Simulation summary

| formula | space group | functional | calculated band gap [eV] | lab value |
|---|---|---|---|---|
| ZrHfGe | I4/mmm | DFT (r2SCAN) | 0.00 | - |
| Tl2TcBr6 | Fm-3m | hybrid DFT (HSE06) | 2.44 | - |
| Na2CsSb | Pmmn | r2SCAN+rVV10 | 0.87 | - |
| indium(III) selenide | I41/amd | hybrid DFT (HSE06) | 1.06 | In2Se3 (alpha, 3R rhombohedral, R3m): band gap 1.42 eV (single crystal, UV-vis absorption) |
| C18H10F6 | P-1 | hybrid DFT (HSE06) | 1.96 | - |
| WSe6ICl6 | P-1 | hybrid DFT (HSE06) | 1.14 | - |
| CdAg2P2S6 | C2/c | hybrid DFT (HSE06) | 2.92 | band gap 2.49 eV (298 K, diffuse reflectance) |
| LiRhP4O12 | C2/c | hybrid DFT (HSE06) | 3.81 | - |
| W2MoS6 | P3m1 | hybrid DFT (HSE06) | 1.38 | - |
| C14H14N4S2 | P21/c | hybrid DFT (HSE06) | 2.76 | - |
| MoScBa2O6 | I4/mmm | hybrid DFT (HSE06) | 1.13 | - |
| TcAg6F12 | R-3 | DFT (r2SCAN) | 0.00 | - |
| Au6Ba12N | R-3 | DFT (r2SCAN) | 0.00 | - |
| scheelite-type silver perrhenate | - | hybrid DFT (HSE06) | 3.61 | - |
| C10H14N4O4S | Fdd2 | r2SCAN+rVV10 | 3.27 | - |
| SnCeSr2O6 | P21/c | hybrid DFT (HSE06) | 4.28 | - |